Computed values

Q: What does PET-OMAD-S (machine-learned potential) give for KGaSe2 in I-42d?
A: The volume is 28 Å^3/atom.

Task: estimate the PBEsol result for tetragonal AgSbAs2 in I-42d.
Answer: volume 27 Å^3/atom

Task: estimate the PBEsol result for orthorhombic Sn2Ge4SiC in Fmm2.
Answer: volume 22 Å^3/atom

Task: estimate the PBEsol result for antiperovskite Sr3SnO (-1.2% isotropic strain within the (001) plane).
Answer: volume 26 Å^3/atom

Task: estimate the PBEsol result for orthorhombic Na2CdPbS2Se2 in Fmm2.
Answer: volume 29 Å^3/atom

Q: What does PBEsol give for monoclinic indium antimonate (InSbO4) in P2_1/c?
A: The volume is 12 Å^3/atom.

Q: What does PET-OMat-S (machine-learned potential) give for tetragonal WNi2Al3 in P4/mmm?
A: The volume is 13 Å^3/atom.

Q: What does PET-OMat-S (machine-learned potential) give for In4N3As in Pmm2?
A: The volume is 19 Å^3/atom.

Task: estimate the PET-OMAD-S (machine-learned potential) result for CsCl-type cesium iodide in Pm-3m (P = 0.5 GPa).
Answer: volume 44 Å^3/atom
In experiments on CsI (Pm-3m) at ambient pressure, the volume is 47.62 Å³/atom (diffraction).

Task: estimate the PET-OMAD-S (machine-learned potential) result for cubic CsK2As in Fm-3m.
Answer: volume 34 Å^3/atom

Task: estimate the r2SCAN result for orthorhombic CsRbTe2 in Pmc2_1 (+2% isotropic strain within the (001) plane).
Answer: volume 44 Å^3/atom

Task: estimate the PBEsol+D3 result for trigonal Pb2CdI6 in P-31m (P = 1.5 GPa).
Answer: volume 36 Å^3/atom

Q: What does r2SCAN give for tetragonal YZrAl in P4/nmm?
A: The volume is 25 Å^3/atom.

Task: estimate the r2SCAN result for orthorhombic lutetium niobate (LuNbO4) in Cmcm.
Answer: volume 16 Å^3/atom

Task: estimate the vdW-DF-cx result for tetragonal Sr2Ir2AlSi in P4mm (-4.5% isotropic strain within the (001) plane) (remark: doubtful: it relaxed to a cell whose proportions differ from the given one's by over 8%).
Answer: volume 22 Å^3/atom

Q: What does AM05 give for tetragonal In3GaAs4 in P-4m2 (+1.5% isotropic strain within the (110) plane)?
A: The volume is 27 Å^3/atom.

Q: What does PET-OMat-S+D3(BJ) (machine-learned potential) give for tetragonal AuHg2AlS4 in I-42m?
A: The volume is 23 Å^3/atom.

Task: estimate the LAK result for tetragonal LaIrGa3 in I4mm.
Answer: volume 21 Å^3/atom

Task: estimate the vdW-DF2 result for triclinic H2InI5 in P1.
Answer: volume 40 Å^3/atom

Q: What does r2SCAN give for Sc2AsSe in R-3m?
A: The volume is 21 Å^3/atom.

Q: What does LDA give for NbMoGe2 in P3m1?
A: The volume is 16 Å^3/atom.

Q: What does PBEsol give for tetragonal NaMnSb in P4/nmm (remark: not the ground state)?
A: The volume is 25 Å^3/atom.

Q: What does SCAN give for hexagonal Ti2Te in P6_3/mmc?
A: The volume is 20 Å^3/atom.

Q: What does rMS-RPBEl give for Cu7Al in Fm-3m?
A: The volume is 12 Å^3/atom.

Q: What does r2SCAN give for orthorhombic CsRbLi4BiSb in Pmm2 (P = 4 GPa)?
A: The volume is 27 Å^3/atom.

Q: What does MACE-MPA-0 (machine-learned potential) give for trigonal LaScPd2Ga2 in P-3m1?
A: The volume is 20 Å^3/atom.

Task: estimate the PBEsol result for monoclinic PdTe2Se3 in Pm.
Answer: volume 24 Å^3/atom

Q: What does r2SCAN give for bcc molybdenum (-1.6% isotropic strain within the (110) plane)?
A: The volume is 15 Å^3/atom.
In experiments on unstrained Mo (Im-3m), the volume is 15.57 Å³/atom (diffraction).

Task: estimate the r2SCAN result for tetragonal Ti3Pt5 in P4/mmm.
Answer: volume 16 Å^3/atom
When Ti3Pt5 (Ibam) is measured, the volume is 15.21 Å³/atom (diffraction).

Task: estimate the HSE06 result for tetragonal MgAl2Se4 in I-4.
Answer: volume 26 Å^3/atom

Task: estimate the B1WC result for tetragonal MgAg2GeSe4 in I-4 ([100] axis strained uniaxially by +0.8%).
Answer: volume 25 Å^3/atom

Q: What does HSEsol give for hexagonal Mo4B2SnGe in P-6m2?
A: The volume is 14 Å^3/atom.